First-principles data

Co$_3$Ge$_2$S$_2$ in R$\bar{3}$m, +2.25% [0001]/[1$\bar{1}$00] shear strain; AM05; magnetic moment 0.01 Bohr magnetons per atom
Mn$_6$BGe$_2$ in P$\bar{6}$2m, +1% [11$\bar{2}$0] uniaxial strain; r2SCAN meta-GGA; magnetic moment 2.09 Bohr magnetons per atom
VTi$_2$HfO$_8$ in C222, biaxially strained by +0.8% in the (100) plane; DFT-LDA; magnetic moment 0.08 Bohr magnetons per atom
RuCaO$_4$ in I4$_1$/a; MS1 (remark: not the ground state); magnetic moment 0.33 Bohr magnetons per atom
Fe$_8$ZrHf$_3$ in R3m; HSE12; magnetic moment 1.33 Bohr magnetons per atom
FeCo4Cu3 in Pmmm, +3% biaxial strain in the (100) plane, other dimensions held; DFT (PBEsol); magnetic moment 1.18 Bohr magnetons per atom
Ni$_5$Pt$_2$Co in Cmmm; OFR2; magnetic moment 0.73 Bohr magnetons per atom
Ti3VCo4 in P4/mmm; r2SCAN meta-GGA; magnetic moment 0.58 Bohr magnetons per atom
MnSn2 in I4/mcm; SCAN; magnetic moment 0.80 Bohr magnetons per atom
NiAu$_5$Ir$_4$ in P4/mmm; DFT (PBEsol); magnetic moment 0.03 Bohr magnetons per atom
Fe$_2$P$_2$O$_7$ in P2$_1$/c; MS1; magnetic moment 0.73 Bohr magnetons per atom
Ni$_2$Co$_3$IrRu$_2$ in Pmmm; DFT-LDA; magnetic moment 0.59 Bohr magnetons per atom
RhIr$_2$Fe in I$\bar{4}$m2; v2-sregTM; magnetic moment 0.80 Bohr magnetons per atom
C$_{10}$H$_{24}$Cu$_2$N$_4$O$_8$ in P$\bar{1}$, at a pressure of 1 GPa; HISS (remark: not the ground state); magnetic moment 0.04 Bohr magnetons per atom
Gd$_2$O$_3$ in P$\bar{4}$m2; HSE06 hybrid DFT; magnetic moment 2.80 Bohr magnetons per atom
Ni$_6$SnMn in P4/mmm; SOGGA; magnetic moment 0.60 Bohr magnetons per atom
SnRu$_2$BaO$_6$ in P4/mmm; DFT (PBEsol); magnetic moment 0.23 Bohr magnetons per atom
SbCr$_2$AlO$_6$ in R3; HSEsol; magnetic moment 0.60 Bohr magnetons per atom
NiCo$_5$Ir in Cmmm, biaxially strained by +1% in the (100) plane; r2SCAN meta-GGA; magnetic moment 1.53 Bohr magnetons per atom
FePt6Ni in P4/mmm, +1% biaxial strain in the (001) plane; SCAN+rVV10; magnetic moment 0.72 Bohr magnetons per atom
trirutile Fe$_2$TeO$_6$; r2SCAN meta-GGA; magnetic moment 1.11 Bohr magnetons per atom
GaCo$_5$ in Cmmm, FM state; WC; magnetic moment 1.12 Bohr magnetons per atom
Re$_2$WS$_4$Se$_2$ in P$\bar{6}$m2; r²SCAN+D3(BJ) (remark: doubtful); magnetic moment 0.13 Bohr magnetons per atom
PtCo in P4/mmm, fixed RuPt cell; DFT (PBEsol); magnetic moment 1.15 Bohr magnetons per atom [measured: unstrained PtCo (P4/mmm): net moment = 1.2 μB/atom]